Pb<sub>6</sub>Si<sub>5</sub>C [P3m1] (in the Sn<sub>6</sub>Si<sub>5</sub>C lattice) was studied in DFT-PBEsol, where its density of states within about 0.4 eV of the Fermi level equals 0.415 states/eV per atom.

Within DFT-PBE, cubic perovskite SrNbO3 [Pm-3m] (-1.5% uniaxial strain along [110]) is found to have a volume of 13.3 Å³/atom. Experimentally, unstrained SrNbO3 (Pnma) has a volume of 13.07 Å³/atom (diffraction).

VHf2NbO8 [I-4] was studied in DFT (r2SCAN), where its density equals 8.112 g/cm³, its mean distance to the nearest neighbour equals 1.952 Å, its lattice constant a equals 4.987 Å, its lattice constant c equals 10.35 Å and its mean distance from the V site to its 4 nearest neighbours equals 1.945 Å.

TlInTe<sub>5</sub> [I-4] (I-4 ordering, 33% unlike pairs) was studied in PW91 (remark: doubtful: it includes the strain energy of another functional's geometry), where its formation energy equals -0.11 eV/atom.

MgTi<sub>4</sub>O<sub>8</sub> [R-3m] ((0001) plane strained biaxially by -0.8%) was studied in GFN1-xTB (tight binding), where its density of states within about 0.4 eV of the Fermi level equals 0.725 states/eV per atom.

Ga<sub>2</sub>AlAs<sub>3</sub> [P3m1] (in the Ga<sub>2</sub>AlP<sub>3</sub> lattice) was studied in GW (G0W0@LDA), where its calculated band gap equals 1.57 eV.

nickel monosilicide (NiSi) [P4/mmm] was studied in SCAN, where its calculated band gap equals 0.00 eV. In the lab, NiSi (Pnma) shows a band gap of 0 eV (metallic, no gap).

Pd<sub>2</sub>GeSi [P2<sub>1</sub>] was studied in DFT (LDA) (remark: doubtful: it includes the strain energy of another functional's geometry), where its formation energy equals -0.38 eV/atom.

Within DFT-PBEsol, GaAl3B2N6 [P3m1] is found to have a volume of 9.1 Å³/atom.

Within GW (G0W0@PBE), Ga<sub>2</sub>CS [R3m] is found to have a calculated smallest direct gap of 1.928 eV.

indium oxide (In<sub>2</sub>O<sub>3</sub>) [P-3m1] was studied in DFT-PBEsol, where its calculated smallest direct gap equals 0.464 eV. As measured, In2O3 (cubic bixbyite, Ia-3) has a band gap of 2.7 eV (single crystal, photoemission).

Within EAM (force field), CoNi<sub>7</sub>Al<sub>8</sub> [Pmmm] ((001) plane strained biaxially by +0.5%) is found to have a volume of 11.5 Å³/atom.

LuGa<sub>2</sub>AlS<sub>6</sub> [R3] was studied in DFT-PBEsol, where its mean electron effective mass equals 0.22 m_e.

Within DFT (LDA), PtSn [Pm-3m] is found to have an elastic constant C44 of 14.53 GPa, a Poisson's ratio (Hill average) of 0.459, a longitudinal speed of sound in a polycrystal of 3.518 km/s, a transverse speed of sound in a polycrystal of 0.974 km/s and an elastic Debye temperature of 126.1 K.

Within DFT (r2SCAN), Si5C2Ge3 [I-4m2] (+1% biaxial strain in the (001) plane) is found to have a density of states within about 0.2 eV of the Fermi level of 0.078 states/eV per atom.

Cs<sub>2</sub>NaCoF<sub>6</sub> [Fm-3m] (-1.5% [111] uniaxial strain) was studied in hybrid DFT (HSE06), where its largest spin moment on one atom equals 3.287 μB.